| formula | space group | case | functional | remark | computed VBM–CBM gap [eV] | measured |
|---|---|---|---|---|---|---|
| Rb2CaSe2O8 | R-3m | -1.5% biaxial strain in the (0001) plane | HSE06 | - | 6.05 | - |
| Ti5C2N3 | Immm | - | HSE06 | - | 0.00 | - |
| B2 SrO | - | at 5 GPa | r2SCANh | - | 4.09 | SrO (Fm-3m) at ambient pressure: band gap = 5.7 eV |
| Cu3Co | Pm-3m | tetrahedral magnetic structure | AM05 | - | 0.00 | - |
| Al2Ga4SbPAs4 | Cm | - | DD-RSH-CAM+SOC | - | 1.30 | - |
| SnSe2 | Pa-3 | - | HSE06+D3(BJ) | - | 0.00 | SnSe2 (P-3m1): band gap = 1.0 eV |
| C16H22Br6F2N2Sn | P-1 | - | rVV10 | - | 1.72 | optical gap = 2.58 eV |
| WIrCo2 | Cmcm | -1.6% biaxial strain in the (010) plane | r²SCAN | - | 0.00 | - |
| RuIrNi2Al4 | Pmm2 | +1.5% biaxial strain in the (001) plane | PBEsol | - | 0.00 | - |
| Hg2MgZnSe4 | C2 | - | r²SCAN | - | 0.83 | - |
| ScSi2 | P6/mmm | - | sX-LDA | - | 0.00 | - |
| GaFe3Mn2S8 | R-3m | - | HISS | doubtful | 1.45 | - |